First-principles data

| Crystal | Space group | Case | Functional | Remark | Result | observed |
|---|---|---|---|---|---|---|
| Zr6Zn2P | P-62m | - | PET-MAD-S 1.6 (machine-learned potential) | - | shear modulus (Hill average) 31.22 GPa; Young's modulus (Hill average) 85.04 GPa; elastic constant C11 140.3 GPa; elastic constant C12 71.42 GPa; elastic constant C13 94.81 GPa; elastic constant C33 119.9 GPa | - |
| rhombohedral SnCdS$_3$ | R$\bar{3}$ | - | rVV10 | without LO-TO splitting | top optical phonon 316 cm-1 | - |
| rhombohedral Ga$_3$InAs$_2$Sb$_2$ | R3m | +1.5% biaxial strain in the (11-20) plane | HSE06 | - | calculated band gap 0.00 eV | - |
| monoclinic SnPt$_5$ | C2/m | - | PBEsol | without LO-TO splitting | top optical phonon 190 cm-1 | - |
| n = 2 Ruddlesden–Popper Ti$_2$Sr$_3$O$_7$ | - | -0.8% biaxial strain in the (001) plane | r2SCAN | - | static permittivity 75.5 | unstrained Ti2Sr3O7 (I4/mmm): static permittivity = 58 (ceramic, microwave frequency) |
| HfPdAgAl | F-43m | at 20 GPa | r2SCAN | - | density of states within about 0.2 eV of the Fermi level 0.333 states/eV per atom; mean Fermi velocity 5.615 10⁵ m/s | - |
| monoclinic Ga2S3 | Cc | at 4 GPa | r2SCAN | without LO-TO splitting | top optical phonon 418 cm-1 | Ga2S3 (Cc) at ambient pressure: highest zone-centre phonon = 407 cm⁻¹ (powder, Raman scattering) |
| rhombohedral AlZn$_2$Y | R$\bar{3}$m | - | r2SCAN | - | resistivity times mean free path, ρλ (in the basal plane) 12.11 10⁻¹⁶ Ω m²; resistivity times mean free path, ρλ (along c) 12.31 10⁻¹⁶ Ω m² | - |
| rock-salt InP | Fm$\bar{3}$m | - | GFN1-xTB (tight binding) | without LO-TO splitting | top optical phonon 237 cm-1 | InP (zinc blende (B3), F-43m): highest zone-centre phonon = 306.9 cm⁻¹ (confocal micro-Raman) |
| HgP2 | P63/mmc | - | r2SCAN | doubtful: it relaxed to a cell whose proportions differ from the given one's by over 8% | energy of formation 0.03 eV/atom | - |
| tetragonal Ti$_3$Si$_3$Mo$_2$Ru$_4$ | I4/mmm | - | r2SCAN+SOC | - | density of states within about 0.4 eV of the Fermi level 0.506 states/eV per atom; energy of mixing from Ti3MoRu2 and Si3MoRu2 in the P4/mmm structure -174.6 meV/atom | - |
| trigonal Si$_5$Sn | P3m1 | - | LAK | - | mean electron mass 0.31 m_e | - |
| TlAlPAs | Cc | - | r2SCAN50 | - | calculated band gap 3.23 eV | - |
| rhombohedral Al$_2$C$_3$N$_6$ | R$\bar{3}$c | - | HSE06 | - | calculated smallest direct gap 4.256 eV | - |
| tetragonal Cs$_2$SbOF$_5$ | I4mm | - | PBEsol | - | lowest optical phonon at the zone centre (negative if imaginary) 28.04 cm⁻¹; mean electronic relative permittivity 2.225; long-wavelength refractive index (mean over directions) 1.492; birefringence (extraordinary less ordinary index) 0.013 | - |
| KNaO | P4/nmm | - | HSE06+BSE | - | binding energy of the lowest direct exciton 0.738 eV; energy of the lowest bright exciton 3.206 eV; refractive index at 589 nm with excitons 1.930 | - |
| trigonal Au$_7$Pd$_2$ | P$\bar{3}$1m | - | EAM (force field) | - | elastic constant C44 28.10 GPa; Poisson's ratio (Hill average) 0.413; longitudinal speed of sound in a polycrystal 3.472 km/s; transverse speed of sound in a polycrystal 1.339 km/s; elastic Debye temperature 177.7 K | - |
| rhombohedral NiIr$_4$ | R$\bar{3}$m | -2% biaxial strain in the (0001) plane | HSE06 | - | density of states within about 0.2 eV of the Fermi level 0.719 states/eV per atom; energy relative to the unstrained cell 28.49 meV/atom; mean in-plane stress, positive in tension -18.13 GPa | - |
| monoclinic TiSi$_3$C$_4$ | Cm | - | HSE06 | - | calculated band gap 2.25 eV | - |
| hexagonal Al$_3$NiPtCuZr$_3$ | P$\bar{6}$ | - | PBEsol | - | bulk modulus 148 GPa | - |
| tetragonal Al$_4$HgIn$_3$Zn$_4$ | I4mm | - | optPBE-vdW | - | volume 20.3 Å³/atom | - |
| V2Sn | I4/mmm | - | r2SCAN | - | lattice constant a 3.254 Å; lattice constant c 8.880 Å; density 7.793 g/cm³; mean distance to the nearest neighbour 2.641 Å; shortest distance from Sn to its first shell of neighbours 2.789 Å; longest distance from Sn to its first shell of neighbours 2.832 Å | - |
| SrAg2Se2 | P-3m1 | - | SevenNet-0 (machine-learned potential) | - | energy of formation -0.89 eV/atom | - |
| TiW2Pt | Ama2 | - | optB88-vdW | - | energy of formation -0.28 eV/atom | - |